Computed values

Y$_2$TlTe (space group Cmcm, no. 63) by r2SCANh => calculated energy band gap 0.0 eV
RbBiS$_2$ (space group R$\bar{3}$m, no. 166) by r2SCAN+rVV10 => calculated energy band gap 1.7 eV [measured: band gap = 1.36 eV (300 K, thermal gap)]
wurtz-stannite Cu$_2$MgSiS$_4$ by an optimally tuned hybrid with spin-orbit coupling => calculated energy band gap 3.4 eV [measured: band gap = 3.2 eV (powder, UV/Vis/NIR diffuse reflectance)]
cotunnite-type barium bromochloride by G0W0 with spin-orbit coupling => calculated energy band gap 7.4 eV
LiZnSb (space group P63mc) by HSE06+D3 => calculated energy band gap 0.9 eV
HfTiAs (space group Pnma, no. 62) by r2SCAN => calculated energy band gap 0.0 eV
BaSr2Ca2F10 (space group R-3m) by HSE06 => calculated energy band gap 8.8 eV
Ca2Cu2Sn3 (space group Cmcm) by r2SCAN+rVV10 => calculated energy band gap 0.0 eV